Band gap, by material and method

B3 BeSe
- lab: 4.0 eV
- lab: 4.2 eV
- lab: 4.3 eV (adamantine, 300 K)
- calculated, mBJ: 3.58 eV
- calculated, hybrid DFT (HSE06): 3.49 eV
- calculated, DFT (LDA): 2.40 eV
- calculated, GW (G₀W₀@LDA): 3.64 eV
- calculated, PBE0: 4.17 eV

α-BiI
- lab: 0.17 eV (roughly, a direct gap, at 80 K, by angle-resolved photoemission, on a single crystal)
- calculated, r2SCAN+D4: 0.98 eV
- calculated, hybrid DFT (HSE06): 1.17 eV
- calculated, r2SCAN+D3(BJ): 0.91 eV
- calculated, rev-vdW-DF2: 0.53 eV
- calculated, DFT (LDA): 0.45 eV

MgMo6S8 (R-3)
- lab: 0 eV (Chevrel, a metal, no gap)
- calculated, DFT (PBE): 0.00 eV
- calculated, DFT (r2SCAN): 0.00 eV
- calculated, hybrid DFT (HSE06): 0.00 eV

TlBi2 (P6/mmm)
- lab: 0 eV (a metal, no gap)
- calculated, DFT (LDA): 0.00 eV
- calculated, revTPSS: 0.00 eV
- calculated, DFT (PBE): 0.00 eV
- calculated, revPBE: 0.00 eV
- calculated, DFT (r2SCAN): 0.00 eV

TlSe-type TlInTe2
- lab: 0.86 eV (indirect)
- calculated, DFT (LDA): 0.00 eV
- calculated, rev-vdW-DF2: 0.16 eV
- calculated, DFT (PBEsol): 0.15 eV
- calculated, PBE0: 1.23 eV
- calculated, DFT (PBE): 0.00 eV

ThCr2Si2-type LaCo2P2 (I4/mmm)
- lab: 0 eV (a metal, no gap)
- calculated, hybrid DFT (HSE06): 0.00 eV
- calculated, RPBE: 0.00 eV
- calculated, DFT (PBE): 0.00 eV
- calculated, DFT (r2SCAN): 0.00 eV
- calculated, DFT (LDA): 0.00 eV

LaMnPO (P4/nmm)
- lab: 1.0 eV (295 K, infrared transmission)
- calculated, hybrid DFT (HSE06): 1.85 eV
- calculated, r2SCAN+rVV10: 0.94 eV
- calculated, DFT (r2SCAN): 0.97 eV
- calculated, r2SCANh: 1.77 eV

tellurobismuthite (Bi2Te3)
- lab: 0.15 eV (300 K)
- lab: 0.13 eV (tetradymite-type, 300 K)
- calculated, DFT (PBE): 0.58 eV
- calculated, DFT (LDA): 0.34 eV
- calculated, DFT (PBEsol): 0.23 eV
- calculated, PBE0: 1.68 eV
- calculated, GW (G₀W₀@r2SCAN): 0.88 eV